Within MN15-L, SrS2 [I4/mcm] (at 3 GPa) is found to have a calculated band gap Eg of 1.95 eV. In experiments on SrS2 (C2/c), the band gap is 2.47 eV (nanostructure, diffuse reflectance).

Within sX-LDA, BSiPN4 [R3] (+4.5% biaxial strain in the (10-10) plane) is found to have a calculated band gap Eg of 4.85 eV.

WC-type MoN (+2.25% [1-100]/[11-20] shear strain) was studied in SCAN+rVV10, where its calculated band gap Eg equals 0.00 eV. Experimentally, unstrained MoN (P63mc) has a band gap of 0 eV (a metal, no gap).

Within r2SCAN+SOC, Pb2Si3C3 [No. 6] is found to have a calculated band gap Eg of 0.00 eV.

HgPd2Cu3 [No. 164] was studied in rSCAN, where its calculated band gap Eg equals 0.00 eV.

Zr3NiO [No. 63] (+1% isotropic strain within the (001) plane) was studied in PBEsol+DMFT, where its calculated band gap Eg equals 0.00 eV.

ScMoN3 [No. 40] (+4.5% (100) biaxial strain, out-of-plane dimension fixed) was studied in r²SCAN, where its calculated band gap Eg equals 1.03 eV.

Within LC-ωPBE, NaBa2SbO [No. 123] is found to have a calculated band gap Eg of 4.58 eV.

Nb7Pt [P4/mmm] was studied in optB88-vdW, where its calculated band gap Eg equals 0.00 eV.

Within HSE, NiAu2F8 [No. 12] is found to have a calculated band gap Eg of 3.46 eV.

Within r²SCAN, Y2ScInN4 [Cmmm] (at 7.5 GPa) is found to have a calculated band gap Eg of 1.24 eV.

ScPdCuGe2 [No. 119] was studied in r2SCAN+SOC, where its calculated band gap Eg equals 0.00 eV.

Within LDA, Pb3O4 [No. 55] (uniaxial strain ∥ [010]: +1.5%) is found to have a calculated band gap Eg of 0.98 eV. As measured, unstrained Pb3O4 (P42/mbc) has a band gap of 2.1 eV (diffuse reflectance spectroscopy).

Within LDA+SOC, LiYSe2 [No. 123] (using the LiYS2 cell parameters) is found to have a calculated band gap Eg of 0.00 eV.

Within HSE12s, TiV2Ru [No. 71] is found to have a calculated band gap Eg of 0.00 eV.

Within HSE, Cu2ZnSiO4 [No. 82] (remark: doubtful) is found to have a calculated band gap Eg of 1.24 eV.